Simulation summary

monoclinic CoGeSTe (Cm), in the unit cell of SnGeSTe | BLYP | net magnetic moment μ: 0.20 μB/atom
cubic Ca4Fe (Pm-3m) | LDA | net magnetic moment μ: 0.33 μB/atom
rhombohedral VPbO2 (R-3m), ε = +2% along [11-20], all other strain components zero | r²SCAN | net magnetic moment μ: 0.45 μB/atom
cubic RuRh2In (Fm-3m) | HSE06 | net magnetic moment μ: 1.23 μB/atom
VCrPt4 (Pmmm), +3% uniaxial strain along [010], other dimensions held | HSE06 (remark: doubtful: the cells may be in different spin or electronic states, so their differences needn't come from the stated change) | net magnetic moment μ: 0.86 μB/atom
cubic MoMn2Al (Fm-3m), under biaxial strain of -1.5% in the (001) plane | r²SCAN (remark: doubtful) | net magnetic moment μ: 1.33 μB/atom
cubic SrPbFeTaO6 (F-43m) | HSE06 (remark: not the ground state) | net magnetic moment μ: 0.50 μB/atom
trigonal TiW2Mo2C5 (P3m1) | SCAN | net magnetic moment μ: 0.06 μB/atom
cubic Fe3Ge (Pm-3m), under biaxial strain of -0.8% in the (001) plane | LDA | net magnetic moment μ: 1.55 μB/atom [expt.: unstrained Fe3Ge (Pm-3m): net moment 1.65 μB/atom (by magnetisation measurements)]
kagome iron germanide | PBEsol+SOC | net magnetic moment μ: 0.69 μB/atom [expt.: FeGe (cubic B20, P213): saturation moment per atom 0.5 μB]
Mn2CoZn (P4mm) | HSEsol | net magnetic moment μ: 2.48 μB/atom
tetragonal Mg2CoPtCu4 (I4/mmm) | MS-B86bl (remark: not the ground state) | net magnetic moment μ: 0.20 μB/atom